Calculated properties

CoPtGe (F-43m, #216)
functional: DFT (LDA)
calculated VBM–CBM gap: 0.00 eV

SrTiO3 (P4mm), at 1.5 GPa
functional: DFT-PBEsol
remark: without LO-TO splitting
maximum zone-center phonon frequency (no LO-TO splitting): 546 cm-1
experiment: SrTiO3 (cubic perovskite, Pm-3m) at ambient pressure: highest zone-centre phonon 546.1 cm⁻¹ (single crystal, 300 K, FTIR reflectivity)

cubic LaAlO3 (Pm-3m), +2% uniaxial strain along [110], other dimensions held
functional: SCAN
remark: doubtful
hole conductivity effective mass (directional harmonic mean): 0.931 m_0

RuO2 (I41/amd)
functional: DFT-r2SCAN
DOS within ~0.2 eV of E_F: 0.590 states/eV per atom
relative energy E_rel (reference: Pa-3 structure): 161.3 meV per atom

Ti5W2HfC8 (C2/m, #12), sheared by +1.12% between the [010] and [001] axes
functional: DFT-r2SCAN
mean NN distance: 2.164 Å
minimum distance from C to its nearest neighbors: 2.139 Å
largest C–ligand distance in the first coordination shell: 2.248 Å

VC (Fm-3m, #225), using the TaC cell parameters
functional: DFT-PBE
DOS within ~0.2 eV of E_F: 0.808 states/eV per atom
mean Fermi speed: 3.531 10⁵ m/s
Voigt–Reuss–Hill shear modulus: 100.7 GPa
E_Hill: 228.8 GPa
c11: 191.2 GPa
c12: 61.90 GPa
experiment: unstrained VC (Fm-3m): shear modulus 157 GPa (298 K), Young's modulus 434 GPa (297 K)

CrMnSe2 (P4/mmm)
functional: DFT-r2SCAN
DOS within ~0.2 eV of E_F: 0.256 states/eV per atom
mean Fermi speed: 5.879 10⁵ m/s
near-E_F spin polarization: 91.23 %
largest on-site spin moment: 4.498 μB

MnPO2S2 (Pm, #6), external pressure of 8 GPa
functional: DFT-PBEsol
lattice constant a: 5.361 Å
unit-cell edge length b: 2.831 Å
c: 4.790 Å
ρ: 4.399 g cm⁻³
mean NN distance: 1.893 Å
average P-site bond length (3 nearest neighbors): 1.729 Å

ZrSe2 (P-3m1, #164), external pressure of 3 GPa
functional: DFT-HSE06
calculated lowest direct band-gap energy E_dir: 1.539 eV
experiment: ZrSe2 (P-3m1) at ambient pressure: smallest direct gap 1.61 eV

graphite (C) (P6_3/mmc, #194), +2% (0001) biaxial strain
functional: r2SCAN+rVV10
remark: doubtful
frequency of the lowest Γ-point optical mode (negative values denote imaginary frequencies): -60.46 cm-1

H4FePtO4 (P2/m, #10)
functional: optB86b-vdW
total magnetic moment per atom: 0.23 μB per atom

BiSbSe2Te, nanosheet, uniaxial strain ε_xx = +2%, x ∥ shortest lattice vector
functional: RPBE
ionisation energy: 5.27 eV

Al4In3P4As3 (R3m, #160)
functional: GFN1-xTB (tight binding)
c44: 17.95 GPa
Poisson's ratio (Voigt–Reuss–Hill average): 0.347
empirical-model Hv: 3.292 GPa
speed of sound (longitudinal, polycrystalline): 4.777 km s⁻¹
polycrystalline transverse sound velocity: 2.313 km s⁻¹
θ_D^el: 270.9 K

InCu2ScO4 (C2/m, #12)
functional: DFT-PBE
calculated VBM–CBM gap: 1.14 eV

GeSe, nanosheet, ε_xx = +3%, other strain components zero, x ∥ shortest lattice vector
functional: DFT (LDA)
ionisation energy: 4.73 eV

HfSiCSn (Pmm2)
functional: DFT-PBE
formation energy from the elements: 0.39 eV atom⁻¹